{"compound": "Y3Ru2In", "space_group": "P4/mmm", "system": "+2% biaxial strain in the (110) plane, other dimensions held", "method": "BEEF-vdW", "density of states within about 0.2 eV of the Fermi energy [states/eV per atom]": 0.571, "E(ε) − E(0) [meV/atom]": 8.823, "average in-plane stress (tensile positive) [GPa]": 3.147}
{"compound": "RbPN₂", "space_group": "Fd3̄m, #227", "method": "PBEsol", "calculated smallest direct gap [eV]": 2.792}
{"compound": "ScPt₂Sn", "space_group": "P4/mmm, #123", "method": "r2SCAN", "theoretical density [g/cm³]": 12.92, "mean nearest-neighbour distance [Å]": 2.864, "lattice parameter a [Å]": 4.418, "c-axis lattice parameter [Å]": 3.647, "mean bond length between the Pt site and its 12 nearest neighbours [Å]": 2.951}
{"compound": "Mo2PtNi", "space_group": "P4/mmm", "method": "HSE06", "remark": "doubtful: it includes the strain energy of another functional's geometry", "formation energy from the elements [eV/atom]": -0.07}
{"compound": "Zn₄SeTe₃", "space_group": "P4̄m2, #115", "method": "HSE06", "calculated band gap [eV]": 2.11}
{"compound": "LuNaSSe", "space_group": "R3̄m, #166", "method": "PET-OMAD-S (machine-learned potential)", "remark": "without LO-TO splitting", "top zone-centre optical mode [1/cm]": 247}
{"compound": "Ag₂Ga₂SeSTe₂", "space_group": "C2, #5", "system": "(001) in-plane biaxial strain of +0.5%", "method": "r2SCAN", "remark": "without LO-TO splitting", "top zone-centre optical mode [1/cm]": 316}
{"compound": "MgPdZn2", "space_group": "P4/mmm", "method": "HSE06", "atomic volume [Å3/atom]": 15.3}
{"compound": "Ca₂Al₂Se₅", "space_group": "P3̄m1, #164", "method": "r2SCAN+D3(BJ)", "atomic volume [Å3/atom]": 25.6}
{"compound": "Zr₄AuGe", "space_group": "I422, #97", "method": "PET-OMAD-S (machine-learned potential)", "remark": "without LO-TO splitting", "top zone-centre optical mode [1/cm]": 227}
{"compound": "CdHgZn2Se4", "space_group": "P-42m", "system": "+1.5% shear strain between [110] and [001]", "method": "HSE06", "calculated band gap [eV]": 1.28}
{"compound": "B1 MgTe", "method": "PBEsol", "atomic volume [Å3/atom]": 25.7, "experimental value": "MgTe (P63mc): volume 33.00 Å³/atom (diffraction)"}